InAsSe3 (space group Cmc2_1, no. 36) / HSE06+D3 / calculated lowest direct bandgap 1.67 eV / calculated energy gap including spin-orbit interaction 1.04 eV / calculated density 6.08 g/cc / ΔE vs. competing phases -12 meV atom⁻¹
Ni2Y (space group P6/mmm, no. 191) / DFT-LDA / shear modulus G 39 GPa / Young's modulus E 107 GPa
Pb2Sc4CN2 (space group P-3m1, no. 164) / r2SCAN meta-GGA (remark: the magnetic order is undecided) / maximum atomic magnetic moment μ_max 0.07 Bohr magnetons / volume magnetization μ0M 0.05 T / Fermi-level spin polarization magnitude 25 %
Ta3WNi2N (space group P4mm), (110) surface, no spin / r2SCAN meta-GGA / work function Φ 4.49 eV
Al2Ge2O7 (space group Fdd2, no. 43) / r2SCAN meta-GGA / calculated density 4.16 g/cc / ΔE vs. competing phases 63 meV atom⁻¹ / cohesive energy per atom 5.61 eV atom⁻¹
Sn4In2Pd6Cs3 (space group P-3m1, no. 164) / r²SCAN+rVV10 / shear modulus G 7 GPa / Young's modulus E 17 GPa
pyrochlore Lu2Ge2O7 (space group Fd-3m) / r2SCAN meta-GGA / high-frequency dielectric constant 4.11 / minimum optical phonon frequency at q = 0 50 cm⁻¹ / max. Gamma-point phonon frequency (incl. LO/TO splitting) 774 cm⁻¹
ZnBe3O4 (space group I-42m) / r2SCAN meta-GGA / calculated density 4.08 g/cc / cohesive energy per atom 5.57 eV atom⁻¹
Os4ScHo (space group P6_3mc, no. 186) / r2SCAN meta-GGA (remark: 4f moments left out) / net magnetization 0.00 μB/atom
In2SrS4 (space group Cccm, no. 66) / r2SCAN meta-GGA / formation energy -1.28 eV atom⁻¹
TiAl2O5 (space group Amm2, no. 38) / r2SCAN meta-GGA / incompressibility 211 GPa
alpha-ZnP2 / r²SCAN+rVV10 / atomic volume 19.4 Å³ per atom [measured: volume 19.82 Å³/atom (diffraction)]
ordered WGe1.5Si0.5 (space group P4mm, no. 99), dilute P solute / r2SCAN meta-GGA / enthalpy of solution of P -0.28 eV / P solution enthalpy at saturation 0.57 eV / change in supercell volume due to one P atom -2.3 Å³ / heat of solution at saturation minus that from the element 0.85 eV
SnK4S4 (space group P-43n, no. 218) / HSE06 hybrid DFT / calculated energy band gap 3.82 eV
TaBi2AgTe2O10 (space group P-1, no. 2) / DD-r²SCANH with spin-orbit coupling / smallest vertical gap relative to the band gap Eg, both from DD-r2SCANH 0.21 eV
Mg2CdZn2S5 (space group C2) / r2SCAN meta-GGA / shear modulus G 25 GPa / Young's modulus E 66 GPa
NaZn2Ta2F15 (space group R-3c) / r2SCAN meta-GGA / formation energy -3.17 eV atom⁻¹
HfFeTe (space group F-43m, no. 216) / r²SCAN+rVV10 / shear modulus G 89 GPa / Young's modulus E 226 GPa
ScKS2 (space group R-3m, no. 166) / r²SCAN+rVV10 / formation energy -2.06 eV atom⁻¹
Cd6Hg3Li2GeTe4Se8(013) surface (space group P222, no. 16) / r²SCAN+rVV10 / surface energy γ 0.43 J/m2
SrCaCoP2O8 (space group P-1, no. 2) / r²SCAN+U / calculated density 3.81 g/cc / ΔE vs. competing phases 18 meV atom⁻¹
SnCd8Hg4Mg3S16 (space group Pm, no. 6) / HSEsol / calculated energy band gap 0.89 eV
Ti3N2 (space group Immm, no. 71) / r2SCAN meta-GGA / net magnetization 0.00 μB/atom
CuSc3O6 (space group P-1) / r2SCAN meta-GGA / formation energy -2.97 eV atom⁻¹
Sr4Ga6O14(01-12) surface (space group R3m, no. 160) / r2SCAN meta-GGA / surface energy γ 1.07 J/m2
ReTi4Sc3N8 (space group Cm, no. 8) / r2SCAN meta-GGA / incompressibility 266 GPa
NiFe2P2O8 (space group P2_1/c, no. 14) / r²SCAN+U (remark: the magnetic order is undecided) / maximum atomic magnetic moment μ_max 3.45 Bohr magnetons / volume magnetization μ0M 0.16 T / energy gain of the FM state over the most stable alternative spin configuration -10 meV per magnetic atom
MnCo6Al5 (space group Cmmm) / r2SCAN meta-GGA / incompressibility 179 GPa
InCsSe (space group Cmcm, no. 63) / r2SCAN meta-GGA / calculated energy band gap 0.00 eV
Al2Hf3Li (space group Fd-3m, no. 227) / r2SCAN meta-GGA / atomic volume 18.5 Å³ per atom
GaBiSe3 (space group Ama2, no. 40) / G0W0 from r²SCAN / quasi-particle gap from single-shot GW 2.05 eV
Ge2S3 (space group P-31m) / r2SCAN meta-GGA / calculated density 3.08 g/cc / ΔE vs. competing phases 11 meV atom⁻¹ / cohesive energy per atom 3.67 eV atom⁻¹